Calculated properties

Formula	Symmetry	System	Method	Remark	Result	expt.
rocksalt TiC	No. 225	(110) surface plane, 6.1 Å thick film	vdW-DF	-	electronic density of states near the Fermi level (within about 0.2 eV) 0.209 states/eV per atom	-
KCu3S2	C2/m	(100) surface, 19.8 Å film	LAK	doubtful: it includes the strain energy of another functional's geometry	surface energy 0.45 J m-2	-
TaNbPt$_{2}$SSe$_{7}$	No. 6	-	DFT-PBEsol	doubtful: it includes the strain energy of another functional's geometry	formation energy from the elements -0.56 eV atom⁻¹	-
hexagonal CrSi$_{2}$	-	-	DFT-PBEsol	-	theoretical VBM–CBM gap 0.33 eV	band gap = 0.35 eV (C40, thermal gap, resistivity and Hall effect)
HfTiO$_{4}$	No. 13	-	DFT-PBE	doubtful: it includes the strain energy of another functional's geometry	formation energy from the elements -3.22 eV atom⁻¹	HfTiO4 (orthorhombic alpha-PbO2 type, disordered, Pbcn): formation enthalpy = -3.513 eV/atom (powder, 298 K, oxide-melt solution calorimetry with tabulated oxide enthalpies)
GaSe	-	neutral Ga-on-Se antisite defect (Ga$_\text{Se}$) in a sheet, 32-atom supercell	DFT-PBEsol	-	net μ$_{spin}$ per cell 1 Bohr magnetons; maximum atom-resolved spin moment 0.109 Bohr magnetons	-
La$_{4}$HfTi$_{3}$O$_{14}$	No. 166	-	DFT (r2SCAN)	doubtful: it includes the strain energy of another functional's geometry	formation energy referenced to the Fd$\bar{3}$m phases of La$_{2}$Hf$_{2}$O$_{7}$ and La$_{2}$Ti$_{2}$O$_{7}$ 2.112 meV per atom	-
CuScAsCl	R3m	sheet, 1 layer	hybrid DFT (HSE06)	doubtful: this k-mesh is coarse for a metal	electron work function 3.73 eV	-
CaMn2PAs	P3m1	(11-20) surface, 7.5 Å film	DFT (r2SCAN)	-	magnetization M 1.17 μ_B/atom	-
WMoSi$_{4}$	No. 123	-	DFT-PBE	-	electronic density of states near the Fermi level (within about 0.2 eV) 0.085 states/eV per atom	-
MoSiC$_{2}$	No. 160	neutral C-on-Mo antisite defect (C$_\text{Mo}$), 28-atom supercell	DFT-PBEsol	-	electronic density of states near the Fermi level (within about 0.4 eV) 0.420 states/eV per atom	-
NaMgAs	P4/nmm	-	DFT-PBE	-	theoretical widest DOS gap near the Fermi level E$_{F}$ 0.949 eV; theoretical occupied-unoccupied gap 0.949 eV	-
SiAl$_{2}$	No. 164	neutral Si vacancy (V$_\text{Si}$), 27-atom supercell	LAK	-	electronic density of states near the Fermi level (within about 0.4 eV) 0.373 states/eV per atom	-
Al$_{5}$PAs$_{3}$Sb	No. 8	(010) surface plane, 8.1 Å thick film	DFT (LDA)	-	theoretical VBM–CBM gap 1.19 eV	-
Zn$_{4}$CdS$_{4}$Se	No. 8	-	DFT (r2SCAN)	-	formation energy from the elements -0.91 eV atom⁻¹	-
SiGeO$_{4}$	No. 65	neutral O vacancy (V$_\text{O}$) (next to 2 Ge and 1 Si), 24 atoms per supercell, pure elements as reference	DFT-PBE	-	formation enthalpy 4.38 eV	-
HfZrS2Se2	P-3m1	neutral S vacancy, 24-atom cell, from the pure elements	SevenNet-l3i5 (machine-learned potential)	doubtful: it includes the strain energy of another functional's geometry	formation enthalpy 2.91 eV	-
Zn4SeS3	P-43m	-	DFT (LDA)	doubtful: it includes the strain energy of another functional's geometry	formation energy referenced to the F$\bar{4}$3m phases of ZnSe and ZnS 7.768 meV per atom	-
PdPtAsI	No. 160	nanosheet, 1 layer thick	PBE+D3(BJ)	-	average nearest-neighbor distance ⟨d$_{NN}$⟩ 2.556 angstrom; z$_{max}$ − z$_{min}$ of the atomic positions 3.641 angstrom; length of lattice vector a 3.962 angstrom	-
AlInO$_{3}$	No. 194	(10$\bar{1}$0) surface plane, 11.3 Å thick film	HSE06@PBE	-	theoretical direct gap E$_{g}$,dir 3.027 eV	-
CoNiAl$_{2}$	No. 123	Pt incorporated on the Co sublattice (Pt$_\text{Co}$), Pt doping level: 25%	DFT-PBE	-	electronic density of states near the Fermi level (within about 0.4 eV) 0.482 states/eV per atom; degree of spin polarisation around E$_{F}$ 1.89 %; net μ$_{spin}$ per cell 1.833 Bohr magnetons; maximum atom-resolved spin moment 0.610 Bohr magnetons	-
Sr$_{2}$CuO$_{2}$I$_{2}$	No. 139	nanosheet, thickness of 3 layers	PBE+D3(BJ)	doubtful	electronic density of states near the Fermi level (within about 0.2 eV) 0.149 states/eV per atom	-
NaCuSe	No. 129	neutral interstitial Xe (Xe$_\text{i}$), 24 atoms per supercell, pure elements as reference	PET-MAD-S 1.6+D3(BJ) (machine-learned potential)	-	formation enthalpy 5.69 eV	-
InS	No. 12	nanosheet, thickness of 2 layers	PBE+D3(BJ)	-	directional harmonic mean hole mass ⟨1/m$_{h}$*⟩⁻¹ 1.275 m_0	-